Q: What does GW (G0W0 from PBE) give for Na4SSe (P4/mmm) (+2% biaxial strain in the (001) plane, other dimensions held)?
A: The calculated smallest direct gap is 3.757 eV.

Task: estimate the DFT (PBE) result for CuBiSO (#129).
Answer: calculated smallest direct gap 0.776 eV
In the lab, it shows a band gap of 1.1 eV (tetragonal ZrCuSiAs type, powder, 300 K, UV-Vis diffuse reflectance).

Q: What does HSE06@PBE give for SnZrPb$_{2}$O$_{6}$ (#38)?
A: The calculated smallest direct gap is 3.385 eV.

Q: What does PBE+D3 give for GeCO4 (P21)?
A: The calculated smallest direct gap is 3.705 eV.

Task: estimate the HSE03 result for a two-dimensional crystal of BiAsSe$_{2}$Te (-2% in-plane biaxial strain).
Answer: calculated smallest direct gap 1.545 eV

Task: estimate the optB88-vdW result for ordered ZnS$_{0.4}$Se$_{0.4}$Te$_{0.2}$ (#119).
Answer: calculated smallest direct gap 0.977 eV

Task: estimate the GW (G0W0 from PBE) result for silicon(IV) oxide (#141).
Answer: calculated smallest direct gap 9.802 eV
In the lab, SiO2 (P42/mnm) shows an optical gap of 8.75 eV (single crystal, 290 K, optical absorption threshold).

Task: estimate the DFT (PBEsol) result for Ba2YTaO6 (Fm-3m).
Answer: calculated smallest direct gap 3.412 eV
Experiment gives it a band gap of 4.6 eV (powder, diffuse reflectance).

Task: estimate the optB86b-vdW result for SnBi$_{2}$MgO$_{6}$ (#8) (under 7.5 GPa).
Answer: calculated smallest direct gap 2.953 eV

Task: estimate the PBEsol+D3(BJ) result for trilithium nitride (#191) (+1% strain along the [0001] axis, no transverse cell relaxation).
Answer: calculated smallest direct gap 1.226 eV

Task: estimate the DFT (PBE) result for H$_{4}$CoO$_{2}$BrCl (#8) (magnetic moments reversed on every other (110) plane).
Answer: calculated smallest direct gap 0.629 eV

Q: What does DFT (r2SCAN) give for ordered Na$_{0.5}$Li$_{0.5}$Cl$_{0.5}$I$_{0.5}$ (#160) (under 1 GPa)?
A: The calculated smallest direct gap is 4.010 eV.